crystal & space group & case & functional & remark & theoretical minimum direct band gap [eV] & measured \\
\hline
orthorhombic lithium orthozirconate (Li$_4$ZrO$_4$) & Cmcm & - & HSE06 & - & 6.355 & - \\
rutile GeO2 & P42/mnm & -0.8% uniaxial strain along [100] & HSE06@PBE & - & 2.986 & unstrained GeO2 (rutile, P42/mnm): optical gap = 5.35 eV (direct-allowed transition) \\
Cs2Sn2Cl3Br3 & P-4m2 & +1.2% uniaxial strain along [100] & LAK & - & 1.225 & unstrained CsSnCl1.5Br1.5 (alloy, Pm-3m): band gap = 2.26 eV (diffuse reflectance) \\
tetragonal YScGa$_4$Al$_2$N$_8$ & I$\bar{4}$m2 & - & PBE & - & 2.185 & - \\
tetragonal ScInN$_2$ & P$\bar{4}$m2 & - & PBE0 & - & 3.475 & - \\
cubic Ag$_2$SnBr$_6$ & Fm$\bar{3}$m & keeping the K$_2$SnBr$_6$ lattice & PBEsol & - & 0.840 & - \\
rhombohedral perovskite lanthanum gallium oxide & - & - & PBE & - & 3.438 & LaGaO3 (Pnma): band gap = 4.4 eV \\
monoclinic InAl$_3$O$_6$ & Cm & +2.4% (010) biaxial strain, out-of-plane dimension fixed & PBEsol & - & 3.092 & - \\
orthorhombic Sn$_2$CSi$_5$ & Cmm2 & 3 GPa & PBE0 & doubtful: the k-points may have missed a band edge, or a crossing of bands & 0.431 & - \\
orthorhombic HfZr$_2$SiO$_8$ & Pmm2 & keeping the HfZr$_2$TiO$_8$ lattice & PBEsol & - & 1.416 & - \\
tetragonal Hf$_2$SnSiO$_8$ & I$\bar{4}$m2 & +4.5% (100) biaxial strain, out-of-plane dimension fixed & PBEsol & - & 2.642 & - \\
tetragonal SnWO$_5$ & I4mm & - & HSE06 & - & 4.032 & - \\